DFT results

Crystal	Symmetry	Case	experimental value	Theory	Remark	Result
Sc2NbZn	P4/mmm	-3.6% biaxial strain in the (100) plane, other dimensions held	-	PET-OMat-S (machine-learned potential)	-	strain energy per atom 33.37 meV/atom; mean in-plane stress σ$_∥$ (positive = tensile) -8.119 GPa
ordered W$_{0.5}$Mo$_{0.5}$S$_2$	P$\bar{6}$m2, #187	ε_[11$\bar{2}$0] = -3%, uniaxial	unstrained W0.5Mo0.5S2 (alloy, P63/mmc): smallest direct gap = 1.85 eV (photoluminescence)	revPBE0	-	calculated minimum direct band gap 2.861 eV
Cu$_2$NiCa	R3m, #160	-	-	DFT-r2SCAN	-	lattice constant a 4.093 Å; unit-cell parameter c 14.41 Å; crystal density 5.382 g/cm³; nearest-neighbor distance averaged over all atoms 2.467 Å
PbAlRe	P4/nmm, #129	-	-	DFT-PBEsol	-	cell volume per atom 18.9 Å3/atom
ZrPtGe2	P4/nmm	on the lattice of ZrCoGe2	-	DFT-PBEsol	-	calculated band gap 0.00 eV
Cu$_5$Rh	R32, #155	-	-	DFT-r2SCAN	-	room-temperature resistivity 6.5 μΩ·cm
WO3	Pm-3m	+6.75% shear strain between [001] and [110]	-	DFT-r2SCAN	without LO-TO splitting	maximum zone-center phonon frequency (no LO-TO splitting) 621 1/cm
CdPb$_3$Se$_4$	C2/m, #12	-	-	DFT-HSE06	-	formation energy from the elements -0.60 eV per atom
AgK$_2$SbO$_4$	I$\bar{4}$, #82	-	-	DFT-r2SCAN	-	crystal density 4.240 g/cm³; nearest-neighbor distance averaged over all atoms 2.171 Å; lattice constant a 6.342 Å; unit-cell parameter c 7.240 Å; average distance from the Ag site to its 4 nearest neighbors 2.326 Å
W$_2$TiC$_2$	Immm, #71	-	-	DFT-HSE06	-	formation energy from the elements -0.36 eV per atom
PdTiHf	P4/nmm, #129	-	-	DFT-HSE06	-	elastic modulus C$_{33}$ 174.5 GPa; elastic modulus C$_{44}$ 73.13 GPa; Poisson's ratio (Voigt–Reuss–Hill average) 0.314; polycrystalline longitudinal elastic wave velocity v$_l$ 4.695 km/s; S-wave velocity of the polycrystalline material 2.446 km/s; Debye temperature from elastic wave velocities 312.8 K
GaAl$_2$Ni$_2$V	I4/mmm, #139	-	-	DFT-r2SCAN	-	cell volume per atom 12.5 Å3/atom
Heusler InCu$_2$Sc	-	(001)-plane biaxial strain: +2%, cell clamped out of plane	-	WC	-	average DOS within approximately ±0.2 eV of the Fermi level 0.393 states/eV per atom; average v$_F$ 5.842 10⁵ m/s
ZnPd$_3$Mg$_2$	P4/mmm, #123	-	-	DFT-HSE06	without LO-TO splitting	maximum zone-center phonon frequency (no LO-TO splitting) 293 1/cm
AlGa$_3$NAs$_3$	Pm, #6	-	-	PET-MAD-S 1.6 (machine-learned potential)	-	formation energy from the elements -0.39 eV per atom
Na$_2$Cs$_2$PoTe	Imma, #74	-	-	PET-MAD-S 1.6 (machine-learned potential)	-	cell volume per atom 41.2 Å3/atom
Al$_2$InScO$_6$	P$\bar{3}$m1, #164	-	-	DD-RSH-CAM	-	calculated band gap 6.10 eV
ordered Sc$_{0.2}$Ga$_{0.8}$N	I$\bar{4}$m2, #119	-	-	PET-OMat-S+D3(BJ) (machine-learned potential)	-	formation energy from the elements -0.81 eV per atom
SnCdCu$_2$S$_2$Se$_2$	C2, #5	-	-	DFT-PBEsol	-	cell volume per atom 22.3 Å3/atom
Ir$_6$RuHf	P4/mmm, #123	-	-	DFT-PBEsol	-	bulk modulus B$_0$ 332 GPa
ZnCuNiLa	R3m, #160	-	-	DFT-PBEsol	-	average DOS within approximately ±0.2 eV of the Fermi level 0.718 states/eV per atom; average v$_F$ 4.006 10⁵ m/s; arithmetic mean of the Voigt and Reuss shear moduli 32.41 GPa; modulus of elasticity (Hill average) 86.21 GPa; elastic modulus C$_{11}$ 150.3 GPa; elastic modulus C$_{12}$ 69.64 GPa
Lu$_2$SiO$_5$	C2/c, #15	-	-	DFT-HSE06	-	formation energy from the elements -3.26 eV per atom
AlLa$_2$SrC	P4/mmm, #123	in the unit cell of SrLa$_2$AlO	-	DFT-r2SCAN	-	ρλ along the c-axis 16.91 10⁻¹⁶ Ω m²
LaTaO4	C2/c	-	-	PET-OMAD-S (machine-learned potential)	-	average lattice thermal conductivity at room temperature 2.183 W/(m K); mean κ$_{lat}$ of the monoisotopic crystal at room temperature 2.184 W/(m K)
Zr$_2$Hf$_2$CN$_3$	P4/mmm, #123	in the unit cell of Hf$_2$Nb$_2$CN$_3$	-	DFT-HSE06	-	average DOS within approximately ±0.2 eV of the Fermi level 0.212 states/eV per atom
PtGe$_2$	Pnnm, #58	-	-	DFT-PBEsol	-	average DOS within approximately ±0.2 eV of the Fermi level 0.351 states/eV per atom; directionally averaged bare plasma frequency 4.320 eV; directionally averaged resistivity–mean free path product 17.12 10⁻¹⁶ Ω m²
ordered Mg$_{0.8}$Cd$_{0.2}$Se	R3m, #160	-	-	TM	-	formation energy from the elements -1.10 eV per atom
TaIr	P4/mmm	-	-	RPA@r²SCAN	-	formation energy from the elements -0.63 eV per atom
In3GaP4	R-3m	-	-	AM05	doubtful: it includes the strain energy of another functional's geometry	formation energy from the elements 0.00 eV per atom
YCe$_3$O	Pm$\bar{3}$m, #221	at 0.5 GPa	-	DFT-HSE06	without LO-TO splitting	maximum zone-center phonon frequency (no LO-TO splitting) 355 1/cm
ordered MgS$_{0.6}$Se$_{0.2}$Te$_{0.2}$	Imm2, #44	-	-	DFT-PBEsol	-	frequency of the lowest Γ-point optical mode (negative values denote imaginary frequencies) 44.50 1/cm; average electronic part of the relative permittivity 4.655; static refractive index n(0) averaged over directions 2.158
Ra$_4$Ba$_2$As$_3$I$_3$	P$\bar{1}$, #2	-	-	DFT-HSE06	-	frequency of the highest optical mode at Γ in the computed cell 131.7 1/cm; energy relative to the composition-weighted average of Ra$_2$AsI and Ba$_2$AsI in their R$\bar{3}$m forms 2.400 meV/atom